Computed values

formula  space group  case  method  theoretical least direct gap [eV]  experiment
SnMgSrSe4  Fdd2  -  r²SCANh  3.02  -
empressite (AgTe)  -  -  OFR2  0.46  band gap = 0.73 eV (orthorhombic)
BiAgCs2Cl6 double perovskite  -  structure relaxed with r2SCAN+rVV10  an optimally tuned hybrid with spin-orbit coupling  3.85  -
trirutile Ta2CoO6  -  -  r²SCANh  3.34  optical gap = 3.22 eV (taking the gap as direct, at an unstated temperature, by diffuse reflectance, on a powder)
orpiment (As2S3)  -  structure relaxed with r2SCAN+rVV10  CAM-B3LYP  5.73  As2S3 (phase not stated): smallest direct gap = 2.9 eV (single crystal, 10 K, strong direct-transition edge, optical absorption)
CuCa2O3  Immm  -  PBE0  4.47  -
BaCuSF  P4/nmm  -  B3LYP  3.18  optical gap = 3.2 eV (at about 300 K)
vacancy-ordered double perovskite Cs2TeBr6  -  structure relaxed with r2SCAN+rVV10  DD-r²SCANH with spin-orbit coupling  3.46  -
β-GaLiO2  -  single point on the r2SCAN geometry  DD-RSH-CAM with spin-orbit coupling  7.16  band gap = 5.6 eV (orthorhombic)
CeNaP2Se6  P21/c  -  r²SCAN+rVV10  0.98  -
MoVO5  P4/n  using the Hubbard-U-corrected r2SCAN-rVV10 structure  CAM-B3LYP  6.60  optical gap = 0.9 eV (direct allowed extrapolation, lower of two edges, photoacoustic spectroscopy)
Tl2Hg3S4  C2/c  -  r²SCANh  2.68  -